Heusler MnCo2Ge, pressure: 5 GPa / DFT (PBEsol) / density of states within about 0.2 eV of the Fermi level: 0.309 states/eV per atom / mean Fermi velocity: 5.181 10⁵ m/s / spin polarisation near the Fermi level: 97.43 % / largest spin moment on one atom: 2.960 μB; vs measured: MnCo2Ge (Fm-3m) at ambient pressure: ordered moment = 3.25 μB (for Mn, XMCD)
DyGeTe3 (P-31m, no. 162) / HSE06+D3(BJ) / theoretical band gap: 0.00 eV
Hf2NbSe2Te4 (P3m1, no. 156) / r2SCAN+D3(BJ)-ATM / volume: 27.8 Å³/atom
ZnCd2SSe2 (P3m1, no. 156) / DFT (LDA) / volume: 19.6 Å³/atom
Ag2Pd3Zn (P4/mmm, no. 123) / HSE12 (remark: doubtful: it relaxed to a cell whose proportions differ from the given one's by over 8%) / volume: 15.6 Å³/atom
SnGe12Si3 (P3m1, no. 156), under biaxial strain of -3% in the (0001) plane / DFT (LDA) / theoretical band gap: 0.00 eV
BaYZn (P4/mmm, no. 123) / DFT (PBEsol) (remark: without LO-TO splitting) / highest zone-center phonon frequency: 133 cm-1
MgCdZn2Se4 (I-42m, no. 121) / CAM-B3LYP / theoretical band gap: 4.86 eV
Ba2ZrTiN4 (I-4, no. 82), using the Ba2HfZrN4 cell parameters / PBEsol+DMFT / largest lasting moment of a d shell in the paramagnet: 0.000 μB / largest instantaneous moment of a d shell: 1.366 μB
Rb3LuBr5Cl (P1, no. 1) / hybrid DFT (HSE06) / energy of mixing from Rb3LuCl6 and Rb3LuBr6 in the R-3 structure: -1.598 meV/atom
hexagonal WSi2 (P6222), +0.8% uniaxial strain along [11-20] / PET-MAD-S 1.6 (machine-learned potential) (remark: without LO-TO splitting) / highest zone-center phonon frequency: 431 cm-1; vs measured: WSi2 (I4/mmm): highest zone-centre phonon = 450 cm⁻¹ (film, Raman scattering)
Mg2Cu6C (Fm-3m, no. 225) / rev-vdW-DF2 (remark: doubtful) / density of states within about 0.2 eV of the Fermi level: 0.345 states/eV per atom